DFT results

When orthorhombic ordered Hf0.4Ti0.6N (space group Immm) is calculated with DFT (LDA), the N(E) within ~0.2 eV of EF is 0.361 states/eV per atom.
When trigonal SSeW (space group P-3m1) ((0001) plane strained biaxially by +2.4%, remaining dimensions unchanged) is calculated with GFN1-xTB (tight binding), the E_strained − E_unstrained is 13.71 meV/atom and the average in-plane normal stress (+ tensile, − compressive) is 4.865 GPa.
We ran PET-OMat-S (machine-learned potential) on RhMn (space group P4/mmm) (remark: not the ground state) and found that its ΔHf is -0.08 eV atom⁻¹.
We ran PBE+D3(BJ) on TaSnSe4 (space group P-3m1) (+1.5% biaxial strain in the (0001) plane) and found that its out-of-plane strain normal to (0001) is -0.933 %.
We ran MACE-MPA-0 (machine-learned potential) on hexagonal BaGe2LaZn2 (space group P-6m2) and found that its isotropic shear modulus μ (Hill approximation) is 31.59 GPa, its Young's modulus (Voigt–Reuss–Hill average) is 77.73 GPa, its elastic modulus C11 is 101.2 GPa, its elastic modulus C12 is 20.87 GPa, its elastic modulus C13 is 28.29 GPa and its elastic modulus C33 is 76.49 GPa.
We ran PW91 on tetragonal O5SnW (space group I4mm) and found that its calculated minimum direct band gap is 2.314 eV.
We ran DFT-PBEsol on monoclinic CuGaO6Si2 (space group C2/c) (constrained to the CuAlSi2O6 lattice) and found that its electron effective mass is 0.64 m₀.
When α-CsCl (space group Pm-3m) (+0.75% biaxial strain in the (111) plane) is calculated with DFT-PBEsol, the average volume per atom is 34.1 Å3/atom. Experimentally, unstrained CsCl (Pm-3m) has a volume of 34.84 Å³/atom (diffraction).
When rock salt scandium nitride is calculated with LDA+SOC, the N(E) within ~0.2 eV of EF is 0.035 states/eV per atom.
We ran DFT-PBE on HfZrN2 (space group P4/nmm) (-1% biaxial strain in the (001) plane) and found that its out-of-plane strain normal to (001) is 0.428 %.
We ran DFT-r2SCAN on tetragonal CdS2Sn (space group P4/mmm) (+1% [100] uniaxial strain) and found that its lowest zone-center optical phonon frequency (negative if imaginary) is 43.88 cm⁻¹.
When CaCu5-type LaCo5 (space group P6/mmm) (-2% biaxial strain in the (0001) plane) is calculated with CHGNet 0.3.0 (machine-learned potential), the average volume per atom is 14.2 Å3/atom. As measured, unstrained LaCo5 (P6/mmm) has a volume of 14.96 Å³/atom (diffraction).
We ran DFT-PBEsol on monoclinic Au2CoNiSn4 (space group C2/m) (-3% biaxial strain parallel to (001)) and found that its N(E) within ~0.2 eV of EF is 0.470 states/eV per atom, its E_strained − E_unstrained is 17.28 meV/atom and its average in-plane normal stress (+ tensile, − compressive) is -4.855 GPa.
We ran DFT-PBE on cubic O6PbSnSr2 (space group Fm-3m) and found that its average volume per atom is 14.7 Å3/atom.
When WMoO6 (space group Amm2) is calculated with DFT-PBE, the lattice parameter along the a axis is 7.409 angstrom, the b-axis length is 5.567 angstrom, the lattice parameter c is 5.610 angstrom, the density ρ is 5.394 g/cc, the mean NN distance is 1.787 angstrom and the shortest O–X distance (X in the first shell) is 1.727 angstrom.
We ran PBE+D3(BJ) on trigonal platinum disulfide (space group P-3m1) and found that its average volume per atom is 17.3 Å3/atom. When it is measured, the volume is 18.26 Å³/atom (diffraction).
When cubic barium stannate (-1% [001] uniaxial strain) is calculated with revPBE, the calculated band gap Eg is 0.51 eV. As measured, unstrained BaSnO3 (perovskite, Pm-3m) has a band gap of 3.1 eV.
When orthorhombic AuNi5Sn2 (space group Amm2) (-4.5% [010] uniaxial strain) is calculated with PBEsol+SOC, the N(E) within ~0.2 eV of EF is 0.540 states/eV per atom.
When PbTiO3 (space group R3m) is calculated with r²SCAN+rVV10, the average volume per atom is 12.3 Å3/atom. When PbTiO3 (P4mm) is measured, the volume is 12.63 Å³/atom (diffraction).
When orthorhombic LaNO2Zr (space group Pmma) is calculated with DFT-r2SCAN, the ΔHf is -2.98 eV atom⁻¹.
When NbVN2 (space group P-6) is calculated with PET-OMat-S (machine-learned potential), the ΔHf is -1.13 eV atom⁻¹.
When YScN2 (space group Cm) is calculated with PET-MAD-S 1.6+D3(BJ) (machine-learned potential), the average volume per atom is 12.9 Å3/atom.
When Sc2GaAl3N6 (space group Cm) (+2% uniaxial strain along [001], other dimensions held) is calculated with DFT (LDA) (remark: doubtful), the orientationally averaged effective hole mass (harmonic average) is 4.883 m₀.
We ran DFT-PBE on CuCdS2 (space group P-4m2) (at 4 GPa) and found that its average volume per atom is 20.5 Å3/atom.